First-principles data

| Formula | Space group | System | experiment | Theory | Volume [Å³ per atom] |
|---|---|---|---|---|---|
| tetragonal Ga4PAs3 | P-4m2, tetragonal | - | - | PET-OMAD-S (machine-learned potential) | 22.0 |
| orthorhombic TaNbCo4B4 | Cmmm, orthorhombic | - | - | PET-OMat-S (machine-learned potential) | 9.7 |
| rhombohedral NaMgBi | R-3m, rhombohedral | - | - | PET-MAD-S 1.6 (machine-learned potential) | 30.3 |
| ZrSn2S2Se4 | P3m1 | -2.4% uniaxial strain along [0001] | - | LDA | 22.8 |
| cubic ZrSnNi4 | F-43m, cubic | at 2.5 GPa | - | vdW-DF2 | 14.7 |
| tetragonal LaPtAs | I41md, tetragonal | +3% biaxial strain in the (110) plane | - | SevenNet-0 (machine-learned potential) | 23.5 |
| monoclinic ZrVO4 | Pc, monoclinic | - | - | r2SCAN | 10.7 |
| hexagonal NiSn | P63/mmc, hexagonal | - | volume 18.18 Å³/atom (diffraction) | SG4 | 16.7 |